BiNa₆Sb (space group P-6m2, hexagonal) by LDA (remark: without LO-TO splitting) -> highest Γ-point phonon frequency 204 cm⁻¹
B2 AlCo (space group Pm-3m, cubic) by RPBE -> volume 12 Å3/atom
zinc-blende GaSb (space group F-43m) by PBE -> volume 30 Å3/atom
KLuS₂ (space group R-3m, rhombohedral), (10-10) in-plane biaxial strain of -3% by PET-OMat-S+D3(BJ) (machine-learned potential) -> volume 23 Å3/atom; vs lab value: unstrained KLuS2 (R-3m): volume = 24.61 Å³/atom (301 K, diffraction)
CoCu₂Pd₃Sn₆ (space group P-3m1, trigonal) by PBEsol -> electronic density of states near the Fermi level (within about 0.4 eV) 0.498 states/eV per atom
CdSnN2 (space group R3m), on the lattice of ZnSnN2 by r2SCAN -> electronic density of states near the Fermi level (within about 0.2 eV) 0.104 states/eV per atom
AlNbO₄ (space group P-4m2, tetragonal) by PBE -> lowest optical-branch frequency at the BZ center (negative for an imaginary mode) 53.71 cm⁻¹
AlO₄P (space group Pnma, orthorhombic) by PBEsol -> harmonic average of the effective mass of holes over crystal directions 1.811 mₑ
ordered Cd₀.₅Zn₀.₅S (space group Cm, monoclinic), under uniaxial strain of +1% in the [001] direction by HSE06@PBE -> calculated minimum direct band gap 2.504 eV
CaO₅V₂ (space group Pmmn, orthorhombic) by PBE+U -> enthalpy of formation -2.8 eV/atom
CoZnO2 (space group P3m1), +0.75% biaxial strain in the (0001) plane by PBE (remark: not the ground state) -> strain perpendicular to the (0001) plane -0.675 %
O₇ScSi₂Y (space group C2/m, monoclinic), C2-type order, 67% pairs of dissimilar atoms by PBE (remark: doubtful) -> harmonic average of the effective mass of holes over crystal directions 2.395 mₑ
AuCdSb (space group F-43m, cubic) by LDA -> volume 23 Å3/atom
GeSSe (space group P-3m1, trigonal) by PBE+D3(BJ) -> elastic constant C33 33.12 GPa, elastic constant C44 10.37 GPa
ordered Zn₀.₅Hg₀.₅S (space group P-4m2, tetragonal) by Stillinger-Weber (force field) -> VRH shear modulus G 21.81 GPa, isotropic Young's modulus in the Voigt–Reuss–Hill (VRH) scheme 59.80 GPa, elastic constant C11 124.0 GPa, elastic constant C12 52.23 GPa, elastic constant C13 61.59 GPa, elastic constant C33 99.48 GPa
Ge₂SiSn₃ (space group Imm2, orthorhombic), (001) in-plane biaxial strain of +1% by PBE -> volume 30 Å3/atom